GGA-PBE run on GeSi2O6 (C2), same cell size and shape as SnSi2O6 finished: bulk modulus B = 26 GPa
GGA-PBE run on cubic BaTiO3 finished: bulk modulus B = 164 GPa [experimental value: bulk modulus = 200 GPa (cubic perovskite)]
PET-OMAD-S (machine-learned potential) run on MoAlN2 (P3m1) finished: bulk modulus B = 234 GPa
MACE-MPA-0 (machine-learned potential) run on AgCu2In (P3m1) finished: bulk modulus B = 76 GPa
GGA-PBEsol run on alpha-Sn finished: bulk modulus B = 41 GPa [experimental value: bulk modulus = 43 GPa (diamond cubic (alpha))]
r²SCAN run on alpha-W finished: bulk modulus B = 320 GPa [experimental value: bulk modulus = 311 GPa (bcc, single crystal, 300 K, adiabatic)]
rev-vdW-DF2 run on LuIn3 (Pm-3m) finished: bulk modulus B = 57 GPa
MACE-MPA-0 (machine-learned potential) run on Mg2HgZnO4 (I4mm) finished: bulk modulus B = 122 GPa